B2CTe in P3m1, sheet, 2 layers | LDA (remark: doubtful) | E_vac − EF: 3.34 eV
orthorhombic CoNi2Si6(100) in Immm, 7.6 Å film | PBEsol | E_vac − EF: 4.98 eV
monoclinic WMoSi4(100) in C2/m, 11.7 Å film | PBEsol | E_vac − EF: 4.49 eV
tetragonal niobium phosphide(110) in I41md, 8.2 Å film | PBEsol | E_vac − EF: 4.01 eV
orthorhombic MnFeGaBi(100) in Pmn21, 6.2 Å film | PBE | E_vac − EF: 4.17 eV
hexagonal indium(0001) in P63/mmc, 13.8 Å film | PBE | E_vac − EF: 3.86 eV [experimental value: In (I4/mmm): work function = 4.12 eV]
orthorhombic SnGe(100) in Fmmm, 5.5 Å film | MS2 | E_vac − EF: 4.12 eV
orthorhombic nickel monosilicide(100) in Pnma, 10.2 Å film | PBE | E_vac − EF: 4.74 eV [experimental value: NiSi (Pnma): work function = 4.84 eV]
rhombohedral TiGePTe2 in R3m, atomically thin sheet, 1 layer | LDA (remark: doubtful) | E_vac − EF: 5.12 eV
PbSn in Pmma, (001) surface, 13.4 Å film | WC | E_vac − EF: 4.08 eV
monoclinic MgPb(100) in C2/m, 5.5 Å film | PBEsol | E_vac − EF: 3.96 eV
CsCuCl2Br in Cmcm, (100) surface, 14.5 Å film | r2SCAN+D3(BJ)-ATM | E_vac − EF: 5.57 eV
tetragonal indium bismuthide(001) in P4/nmm, 4.9 Å film | PBE | E_vac − EF: 4.33 eV
1T-niobium disulfide, atomically thin sheet, 3 layers | PBEsol | E_vac − EF: 5.50 eV
orthorhombic TiNbSi2(010) in Cmmm, 6.7 Å film | PBEsol | E_vac − EF: 3.92 eV
cubic AgPb(110) in Pm-3m, 10.3 Å film | r2SCAN | E_vac − EF: 4.05 eV
monoclinic TaSnTe4 in P2/m, atomically thin sheet, 1 layer | LDA | E_vac − EF: 5.35 eV
orthorhombic WMo2(010) in Fmmm, 6.7 Å film | PBE | E_vac − EF: 4.79 eV
trigonal ZrTi2N3(10-10) in P-3m1, 8.0 Å film | BLYP | E_vac − EF: 3.23 eV
TiCu, film, in (100) orientation,, about 8 Å thick, with Ag for the outermost Cu | LDA | E_vac − EF: 4.05 eV
TaMoCN in P3m1, (11-20) surface, 8.7 Å film | PBEsol | E_vac − EF: 3.98 eV
trigonal hafnium ditelluride in P-3m1, atomically thin sheet, 4 layers | LDA | E_vac − EF: 4.96 eV
hexagonal Co2AsI(11-20) in P-6m2, 9.0 Å film | PBE | E_vac − EF: 4.55 eV
rhombohedral TiCrC2(11-20) in R-3m, 5.9 Å film | PBEsol (remark: doubtful) | E_vac − EF: 4.35 eV
orthorhombic TiTaAl4(010) in Amm2, 3.9 Å film | r2SCAN | E_vac − EF: 4.17 eV
orthorhombic Ag2NiSn(100) in Pmn21, 9.1 Å film | r2SCAN | E_vac − EF: 4.54 eV
L10 NiFe(110), 7.1 Å film | vdW-DF2 | E_vac − EF: 4.32 eV
bismuth, film, in (11-20) orientation,, about 12 Å thick, with Sn for the outermost Bi | HSE06 (remark: doubtful: this k-mesh is coarse for a metal) | E_vac − EF: 3.96 eV
orthorhombic WMoO6 in Amm2, atomically thin sheet, 1 layer | optB88-vdW (remark: doubtful) | E_vac − EF: 8.30 eV
tetragonal Ti4AgCu(110) in P4/mmm, 6.2 Å film | r2SCAN+rVV10 | E_vac − EF: 4.08 eV
monoclinic Mn2SiGe(001) in P21, 13.8 Å film | PBE | E_vac − EF: 4.25 eV
YTaSi2 in Pmc21, (010) surface, 10.6 Å film | PBE | E_vac − EF: 3.29 eV